Simulation summary

Calculations on As2Co (P2_1/c, #14) with r2SCAN+rVV10 yield an atomic volume of 15.2 Å3/atom. In experiments on As2Co (P21/c), the volume is 15.42 Å³/atom (diffraction).